| formula | space group | case | functional | remark | result | expt. |
|---|---|---|---|---|---|---|
| triclinic C₈H₆BrN₃O₂ | P1̄ | biaxially strained by +1.2% in the (001) plane | r2SCAN+rVV10 | - | calculated Eg^dir 3.150 eV | - |
| rhombohedral Zn₂SbMn₃O₈ | R3̄m | - | GGA-PBEsol | not the ground state | S-wave velocity of the polycrystalline material 3.045 km/s; Debye temperature derived from elastic moduli 451.8 K | - |
| rhombohedral LiNi₂AgSc₄ | R3̄m | - | PET-OMat-S (machine-learned potential) | - | Voigt–Reuss–Hill shear modulus 26.91 GPa; E_Hill 72.39 GPa; c11 117.0 GPa; c12 59.90 GPa; c13 57.76 GPa; c33 114.8 GPa | - |
| monoclinic C₄H₃N₃ | Pc | - | r2SCAN+D3(BJ) | without LO-TO splitting | highest Γ-point phonon frequency 3280 cm^-1 | - |
| triclinic C₁₈H₁₂BrN₃O₃ | P1̄ | - | LDA | doubtful | electron effective mass m* 7.03 m0 | - |
| CsRb2ReO4 | I-42m | - | GGA-PBEsol | - | electron effective mass m* 0.95 m0 | - |
| orthorhombic Sn₂NiLa | Cmcm | - | GGA-PBEsol | - | V/N 22.8 Å^3/atom | - |
| GeSc2S2Te2 | Imm2 | +0.75% uniaxial strain along [010] | PBE0 | - | calculated energy band gap 0.77 eV | - |
| Y2Pt4MgGa | P-3m1 | - | r²SCAN | - | electronic DOS in a window of about ±0.2 eV centered on the Fermi energy 0.414 states/eV per atom | - |
| trigonal ordered ZrPtSe₂.₅Te₁.₅ | P3m1 | - | LDA | - | electronic DOS in a window of about ±0.4 eV centered on the Fermi energy 0.341 states/eV per atom | - |
| tetragonal ordered In₀.₂₅Ga₀.₅Al₀.₂₅As | I4̄ | - | HSE | - | ΔHf -0.48 eV per atom | - |
| orthorhombic AuBa | Pnma | +1.5% strain applied along the [010] axis | r²SCAN | - | unit-cell edge length a 8.290 angstrom; cell parameter along the b axis 5.069 angstrom; c lattice constant 6.366 angstrom; density 8.299 g cm⁻³; average nearest-neighbor distance 3.284 angstrom; d_min(Ba–first shell) 3.404 angstrom | AuBa (Pnma): a = 8.331, b = 4.931, c = 6.393 Å (diffraction, on the paper's own axes) |
| rhombohedral ordered In₀.₂₅Ga₀.₂₅Al₀.₅Sb | R3m | - | AM05 | - | ΔHf -0.10 eV per atom | - |
| NiCu5 | Cmmm | at 2.5 GPa | MEAM (force field) | - | V/N 11.5 Å^3/atom | - |
| orthorhombic Al₄NP₂Sb | Ima2 | - | r²SCAN | - | ΔHf -0.49 eV per atom | - |
| SnTiBr6 | Fm-3m | - | LDA | - | Voigt–Reuss–Hill shear modulus 8.68 GPa; E_Hill 23.84 GPa; c11 78.93 GPa; c12 7.80 GPa; c44 1.41 GPa | - |
| Ba2Rh2Zn | Immm | - | LDA | doubtful: it includes the strain energy of another functional's geometry | ΔHf -0.27 eV per atom | - |
| ScCoBC | Pmc21 | - | r2SCAN+rVV10 | - | ΔHf -0.39 eV per atom | - |
| trigonal CrMnTiO₆ | P312 | [0001]–[11̄00] shear strain: +3.6% | GGA-PBEsol | not the ground state | calculated energy band gap 0.00 eV | - |
| stibivanite (Sb₂VO₅) | C2/c | spins antiparallel between neighbouring (001) planes | vdW-DF | - | net magnetization 0.00 μB/atom | - |
| In2AlPAs2 | Imm2 | - | PET-OMat-S (machine-learned potential) | - | ΔHf -0.32 eV per atom | - |
| LaNiCuSi2 | P4/nmm | - | r²SCAN | - | electronic DOS in a window of about ±0.2 eV centered on the Fermi energy 0.366 states/eV per atom | - |
| cubic AlRu₇ | Fm3̄m | [110]–[001] shear strain: +4.5% | r²SCAN | doubtful | electronic DOS in a window of about ±0.2 eV centered on the Fermi energy 1.101 states/eV per atom; strain-induced change in total energy 15.48 meV per atom | - |
| hexagonal PtS₂ (platinum disulfide) | P6₃mc | - | rev-vdW-DF2 | - | c13 23.14 GPa; c33 35.70 GPa; c44 15.74 GPa; Hill-averaged Poisson ratio 0.256 | - |
| cesium silver bismuth chloride double perovskite | - | - | DSH | - | calculated energy band gap 4.05 eV | band gap = 2.77 eV (elpasolite (double perovskite), powder, indirect) |
| cubic Al₄CdY | F4̄3m | - | mBEEF | - | electronic DOS in a window of about ±0.2 eV centered on the Fermi energy 0.637 states/eV per atom | - |
| monoclinic Al₅Ag₃ | Cm | biaxially strained by +1% in the (001) plane | HSE | - | calculated energy band gap 0.00 eV | - |
| hcp aluminum | P6₃/mmc | +1.6% strain applied along the [0001] axis | r2SCAN+D3(BJ) | - | electronic DOS in a window of about ±0.2 eV centered on the Fermi energy 0.383 states/eV per atom; average band velocity magnitude at EF 15.16 10⁵ m/s | - |
| rhombohedral ordered Zr₀.₇₅Ti₀.₂₅Te₂ | R3̄m | under an applied pressure of 1 GPa | rev-vdW-DF2 | doubtful | electronic DOS in a window of about ±0.4 eV centered on the Fermi energy 0.414 states/eV per atom | - |
| tetragonal Ti₂FeGe₂ | P4/mbm | - | WC | - | net magnetization 0.21 μB/atom | - |
| monoclinic CoHf₄Se₈ | C2/m | - | PET-OMat-S (machine-learned potential) | without LO-TO splitting | highest Γ-point phonon frequency 218 cm^-1 | - |
| rhombohedral PtSSe | R3m | R3m atomic arrangement with 12% mixed pairs | PET-OMat-S (machine-learned potential) | doubtful: it includes the strain energy of another functional's geometry | ΔHf -0.36 eV per atom | - |